DFT results

| crystal | space group | system | measured | theory | remark | result |
|---|---|---|---|---|---|---|
| black orthorhombic cesium lead triiodide | - | uniaxially strained by -0.8% along [100] | - | r2SCAN+rVV10 | - | calculated minimum direct band gap 2.860 eV |
| Tl₃TeBr | C2/m, No. 12 | (100) plane strained biaxially by -3% | - | SevenNet-l3i5 (machine-learned potential) | - | volume 38 Å³/atom |
| Pd₂P | Fm3̄m, No. 225 | constrained to the Cu₂P lattice | - | HSE06 | - | calculated E_gap 0.0 eV |
| NiCu₃ | Pm3̄m, No. 221 | - | Cu0.75Ni0.25 (alloy, Fm-3m): band gap 0 eV (metallic, no gap) | r2SCAN | - | calculated E_gap 0.0 eV |
| Ti₃Fe₂Zn | P4/mmm, No. 123 | - | - | PBEsol | - | E_f -0.4 eV atom⁻¹ |
| Nb₃In | Pm3̄n, No. 223 | pressure: 6 GPa | - | AM05 | - | average DOS within approximately ±0.2 eV of the Fermi level 1.487 states/eV per atom |
| In₂SnS | I4̄2d, No. 122 | (001) plane strained biaxially by -1.5% | - | r2SCAN | doubtful: the gap is so narrow that the bands may be crossed or inverted | calculated E_gap 0.0 eV |
| SiGe₃ | Cmcm, No. 63 | - | - | GFN1-xTB (tight binding) | - | volume 24 Å³/atom |
| Li₂AgAuSnS₄ | I222, No. 23 | - | - | LDA | - | E_f -0.5 eV atom⁻¹ |
| Nb3TaMo4 | P4/mmm | - | - | PBEsol | - | volume 16 Å³/atom |
| In₃AlP₂As₂ | P3m1, No. 156 | uniaxially strained by -1.5% along [11̄00] | - | PBEsol | without LO-TO splitting | top zone-centre optical mode 368 1/cm |
| Zn2Cu | P4/nmm | -3.6% biaxial strain in the (001) plane, other dimensions held | - | PET-OMat-S (machine-learned potential) | - | energy relative to the unstrained structure 22.89 meV per atom; average in-plane stress (tensile positive) -7.976 GPa |
| Mo₂CoB₂ | Immm, No. 71 | - | - | HISS | - | average DOS within approximately ±0.2 eV of the Fermi level 0.383 states/eV per atom |
| Pt3Se6S2 | P1 | - | - | HSE06 | - | E_f -0.2 eV atom⁻¹ |
| NiAu₇ | Fm3̄m, No. 225 | - | - | PBEsol | - | average DOS within approximately ±0.2 eV of the Fermi level 0.405 states/eV per atom; Voigt–Reuss–Hill shear modulus 25.57 GPa; aggregate Young's modulus Y (VRH) 73.23 GPa; stiffness matrix element C11 196.5 GPa; stiffness matrix element C12 170.7 GPa; stiffness matrix element C44 40.31 GPa |
| Mg₂WO₅ | Cmcm, No. 63 | - | - | r2SCAN0 | - | calculated minimum direct band gap 5.291 eV |
| YPtP₂ | I4̄m2, No. 119 | - | - | r2SCAN | - | E_f -1.2 eV atom⁻¹ |
| In₂Ga₂AsSbP₂ | Pm, No. 6 | - | - | HISS | - | calculated minimum direct band gap 1.055 eV |
| Zr2VFe3 | R-3m | at 8 GPa | - | LDA | - | calculated E_gap 0.0 eV |
| aluminium phosphate | P2₁, No. 4 | - | AlPO4 (P3121): volume 12.89 Å³/atom (diffraction) | SOGGA | - | volume 16 Å³/atom |
| LaCoP | I41md | -1.6% biaxial strain in the (001) plane | - | r2SCAN | - | lowest optical phonon frequency at Γ (imaginary shown as negative) 86.01 1/cm |
| Sr2AlNbO6 | P4/mmm | - | - | PBEsol | doubtful | effective mass of electrons 0.40 m0 |
| ZrPtCoAl | F4̄3m, No. 216 | - | - | LDA | not the ground state | net spin moment 0.0 μB/atom |
| Cd₃HgS₂Se₂ | R3m, No. 160 | - | - | r2SCAN+D3(BJ)-ATM | - | effective mass of electrons 0.07 m0 |
| Pb₂Sn₂Te₂SSe | Cm, No. 8 | - | - | r2SCANh | doubtful: it includes the strain energy of another functional's geometry | energy relative to the composition-weighted average of Pb₂Sn₂S₃Se and Pb₂Sn₂Te₃Se in their Cm forms 11.79 meV per atom |
| NaLi7O4 | Imm2 | - | - | HSE06 | - | mean interatomic distance between sodium and its 3 nearest neighbouring atoms 2.165 Å |
| KAsF4 | C2 | - | - | QSGW | - | calculated E_gap 9.6 eV |
| GaGeIO₆ | P312, No. 149 | - | - | PBEsol | - | stiffness matrix element C13 59.66 GPa; stiffness matrix element C33 119.2 GPa; stiffness matrix element C44 38.92 GPa; Poisson's ratio (Voigt–Reuss–Hill average) 0.321; longitudinal wave velocity of the polycrystalline aggregate 5.516 km/s; S-wave velocity of the polycrystalline material 2.831 km/s |
| MoW₂Ru₃Ni₆ | C2/m, No. 12 | - | - | PBEsol | - | E_f 0.0 eV atom⁻¹ |
| chalcopyrite AgGaS2 | I-42d | -4.5% biaxial strain in the (001) plane, other dimensions held | - | MACE-MPA-0 (machine-learned potential) | - | energy relative to the unstrained structure 40.88 meV per atom; average in-plane stress (tensile positive) -7.320 GPa |
| Pd₂P₄SO₁₁ | P2, No. 3 | - | - | r2SCAN | - | volume 15 Å³/atom |
| Al₄GeSb₂Te | I4̄2m, No. 121 | - | - | HISS+SOC | - | calculated E_gap 1.6 eV |